Calculated properties

crystal & symmetry & case & theory & remark & result & observed \\
\hline
Cu3AsS4 & Pmn21 & - & HSEsol+SOC & doubtful & calculated largest Eg near the Fermi energy 1.277 eV & band gap = 1.24 eV \\
CsCr5S8 & C2/m, monoclinic & substitutional selenium impurity at the sulfur site (site 1 of 4), substituted fraction x = 1/16 & HSE06 & not the ground state & calculated largest Eg near the Fermi energy 1.548 eV; calculated E_gap (HOMO-LUMO) 1.548 eV; cell spin magnetic moment 30 Bohr magnetons; largest single-site spin moment (m_max) 3.113 Bohr magnetons & - \\
K5F4Cl & R-3m & - & r2SCAN+SOC & - & calculated largest Eg near the Fermi energy 5.191 eV; calculated E_gap (HOMO-LUMO) 5.191 eV & - \\
scheelite-type calcium molybdate & I41/a, tetragonal & substitutional phosphorus impurity at the oxygen site, substituted fraction x = 1/16 & GW (G0W0@r2SCAN) & - & calculated largest Eg near the Fermi energy 2.191 eV; calculated E_gap (HOMO-LUMO) 2.191 eV & undoped CaMoO4 (tetragonal scheelite, I41/a): band gap = 4.5 eV (single crystal, optical absorption) \\
monoclinic aluminum niobate & - & - & DD-r2SCANH & - & calculated largest Eg near the Fermi energy 6.256 eV; calculated E_gap (HOMO-LUMO) 6.256 eV & - \\
Zn6S2Se3Te & P-4m2 & neutral Zn vacancy (site 2 of 3), 24-atom cell & HISS & doubtful: the cell, or its vacuum, may be too small for this result & calculated largest Eg near the Fermi energy 1.601 eV; calculated E_gap (HOMO-LUMO) 1.601 eV & - \\
GaAl6P4As3 & Imm2 & Si substituting for P (site 2 of 2), 1 in 8 & HSE06 & - & calculated largest Eg near the Fermi energy 1.397 eV; calculated E_gap (HOMO-LUMO) 0.000 eV & - \\
MgZnSi2P4 & I-4, tetragonal & substitutional arsenic impurity at the phosphorus site, substituted fraction x = 1/16 & r2SCAN & - & calculated largest Eg near the Fermi energy 1.574 eV; calculated E_gap (HOMO-LUMO) 1.574 eV & - \\